Simulation summary

## Rb<sub>3</sub>La<sub>3</sub>S<sub>3</sub>Te<sub>2</sub>Se (Cm)
SevenNet-0 (machine-learned potential) results
frequency of the lowest Γ-point optical mode (negative values denote imaginary frequencies): 43.33 cm^-1

## Mg<sub>6</sub>S<sub>5</sub> (C2/m)
PET-MAD-S 1.6+D3(BJ) (machine-learned potential) results
E<sub>form</sub>: -1.49 eV per atom

## AgAlGeO<sub>4</sub> (I-4)
DFT-PBEsol results
frequency of the lowest Γ-point optical mode (negative values denote imaginary frequencies): 64.67 cm^-1
⟨ε<sub>∞</sub>⟩: 3.383
κ<sub>L</sub>,c(300 K): 2.225 W m-1 K-1
orientation-averaged phonon thermal conductivity at 300 K for isotopically pure material: 2.206 W m-1 K-1
static refractive index n(0) averaged over directions: 1.839

## IrGe2 (Pnnm)
DFT-PBEsol results
bulk elastic modulus: 154 GPa

## YGe2TaO8 (I-4m2)
DFT-r2SCAN results
a-axis length: 6.770 Å
c-axis lattice parameter: 6.211 Å
density ρ: 6.336 g/cm3
average nearest-neighbor distance ⟨d<sub>NN</sub>⟩: 1.815 Å

## KLi2AsBr6 (R-3, rhombohedral)
GAM results
CBM effective mass: 0.90 m0

## PbGe<sub>5</sub>Si<sub>2</sub> (Pmm2)
DFT-PBEsol results
frequency of the lowest Γ-point optical mode (negative values denote imaginary frequencies): 45.41 cm^-1

## Mn<sub>3</sub>PtAs (P-4m2)
DFT-HSE06 results
E<sub>form</sub>: -0.18 eV per atom

## V2Ru3Cu (P4/mmm)
r2SCAN+rVV10 results
electronic DOS in a window of about ±0.2 eV centered on the Fermi energy: 0.394 states/eV per atom

## Ge<sub>3</sub>C (R-3m), +2.4% biaxial (0001) strain at constant perpendicular cell length
DFT-PBEsol results
frequency of the lowest Γ-point optical mode (negative values denote imaginary frequencies): 52.81 cm^-1

## ordered Hf<sub>0.75</sub>Zr<sub>0.25</sub> (Cmmm)
BLYP results
electronic DOS in a window of about ±0.2 eV centered on the Fermi energy: 1.597 states/eV per atom
average band velocity magnitude at E<sub>F</sub>: 4.169 10⁵ m/s

## CdIn<sub>2</sub>Te<sub>2</sub>Se<sub>2</sub> (C2)
HSE12 results
computed energy band gap: 1.80 eV

## Ga<sub>2</sub>SeTe<sub>2</sub> (Cc), (010)-plane biaxial strain: -1.5%
evGW0@r2SCAN results
computed energy band gap: 2.18 eV
measured: unstrained Ga2SeTe2 (defect zincblende, vacancies without long-range order, F-43m): band gap = 1.27 eV (optical transmission and reflectance)

## LuGa2N3 (Imm2), on the lattice of LuAl2N3
DFT-HSE06 results
average nearest-neighbor distance ⟨d<sub>NN</sub>⟩: 1.949 Å
average Ga-site bond length (4 nearest neighbors): 1.930 Å

## TiPt<sub>2</sub>Se<sub>5</sub>Te (Cm)
rVV10 results
volume: 24.1 Å^3/atom

## CsNaMoCl<sub>6</sub> (P312)
DFT-HSE06 results
maximum local spin moment: 1.710 μ_B

## ordered Mg<sub>0.5</sub>Hg<sub>0.5</sub>PbAs<sub>1.5</sub>P<sub>0.5</sub> (P1)
DFT (LDA) results
computed energy band gap: 0.00 eV

## titanite-type CaGe<sub>2</sub>O<sub>5</sub> (C2/c)
MS1 results
volume: 11.6 Å^3/atom
measured: CaGe2O5 (P1): volume = 11.28 Å³/atom (diffraction)

## VPd2Ag (P4/mmm)
optPBE-vdW results
E<sub>form</sub>: -0.17 eV per atom

## Re3FeB4 (Pm)
DFT-r2SCAN results
density ρ: 14.19 g/cm3
average nearest-neighbor distance ⟨d<sub>NN</sub>⟩: 2.025 Å
a-axis length: 4.356 Å
lattice parameter b: 2.970 Å
c-axis lattice parameter: 5.952 Å
β (conventional cell): 90.89 deg

## β-arsenic tritelluride, (0001)-plane biaxial strain: +0.8%
rVV10 results
frequency of the lowest Γ-point optical mode (negative values denote imaginary frequencies): -54.00 cm^-1

## Pb<sub>2</sub>CdSnTe<sub>4</sub> (P4mm), (110)-plane biaxial strain: -0.8%
DFT-r2SCAN results
remark: without LO-TO splitting
highest optical phonon frequency at Γ: 123 cm^-1

## CuNiGe<sub>3</sub>O<sub>8</sub> (Cm), (100)-plane biaxial strain: -1.5%
DFT-PBEsol results
volume: 10.1 Å^3/atom

## LuBiO<sub>4</sub> (P2/c)
DFT-PBEsol results
remark: doubtful
hole effective mass (harmonic mean over directions): 1.086 m0

## VCrIr<sub>3</sub>Co<sub>3</sub> (P-6m2)
DFT-PBEsol results
remark: without LO-TO splitting
highest optical phonon frequency at Γ: 286 cm^-1

## AgBC<sub>4</sub>P<sub>4</sub> (P-43m)
PET-OMAD-S (machine-learned potential) results
volume: 27.4 Å^3/atom

## MgYZn<sub>2</sub>Hg (I-4m2)
HSEsol results
remark: without LO-TO splitting
highest optical phonon frequency at Γ: 251 cm^-1

## BaMg<sub>2</sub>P<sub>2</sub> (I4/mmm)
B1WC results
computed energy band gap: 1.43 eV

## Zr<sub>2</sub>Ag<sub>3</sub>Ge (Pmm2)
r2SCAN+SOC results
E<sub>form</sub>: -0.19 eV per atom

## TlInCd2F4Cl2 (I4mm)
DD-r2SCANH results
computed minimum direct band gap: 4.426 eV

## Sc2CoIn (P4/mmm), -1% biaxial strain in the (100) plane
DFT-r2SCAN results
remark: without LO-TO splitting
highest optical phonon frequency at Γ: 270 cm^-1

## In<sub>2</sub>N (R-3m)
DFT-r2SCAN results
volume: 17.3 Å^3/atom